Calculated properties

Crystal; Space group; Case; Method; Remark; Result; measured
L12 Cu3Au; -; -; PET-OMat-S (machine-learned potential); -; bulk modulus B0 141 GPa; bulk modulus = 152 GPa
Sn2MgGeO4; Cm, No. 8; -; GW (G0W0 from PBE); -; calculated min. direct gap 2.994 eV; -
FeCl2; -; nanosheet; r2SCAN; -; "electronic density of states near the Fermi level (within about 0.2 eV) 0.737 states/eV per atom; spin polarization near the Fermi level -100 %; maximum spin magnetic moment on a single atom 3.530 μB"; -
Mg2HgS2Se; P3m1, No. 156; -; PBEsol; -; "orientationally averaged effective hole mass (harmonic average) 0.311 mₑ; Voigt–Reuss–Hill shear modulus 16.10 GPa; isotropic Young's modulus in the Voigt–Reuss–Hill (VRH) scheme 43.99 GPa; elastic constant C11 83.64 GPa; elastic constant C12 45.05 GPa"; -
wurtzite CuCl; P63mc, No. 186; (0001)-plane biaxial strain: +1%; PBE; -; "total energy per atom referenced to zero strain 0.594 meV/atom; half-trace of the in-plane stress tensor (compression negative) 0.637 GPa"; -
CoVB2; I-4m2, No. 119; -; LDA; doubtful: it includes the strain energy of another functional's geometry; formation energy -0.71 eV per atom; -
Pb2CGe; R3m, No. 160; -; PET-OMat-S (machine-learned potential); -; V/N 23.1 Å3/atom; -
GePb3C4; R3m, No. 160; P = 15 GPa; PBEsol; -; "a-axis lattice constant 3.085 Å; length of lattice vector c 41.86 Å; ρ 10.71 g cm⁻³; mean nearest-neighbour distance 2.027 Å; first-shell ⟨d⟩ at the Pb site 2.200 Å"; -
MoTiPb2O6; Fm-3m, No. 225; -; SevenNet-l3i5 (machine-learned potential); -; "elastic constant C11 169.9 GPa; elastic constant C12 177.8 GPa; elastic constant C44 51.92 GPa"; -
Cd2HgZnS4; P3m1; P3m1 order with 40% unlike pairs; Stillinger-Weber (force field); -; V/N 23.5 Å3/atom; -
CoMn4Li3O8; C2/m, No. 12; -; r2SCAN; -; total magnetic moment per atom 0.26 Bohr magnetons per atom; -
PdBr2; C2/c, No. 15; sheared by +2.4% between the [001] and [010] axes; PBE+D3(BJ); without LO-TO splitting; highest Γ-point phonon frequency 260 cm⁻¹; -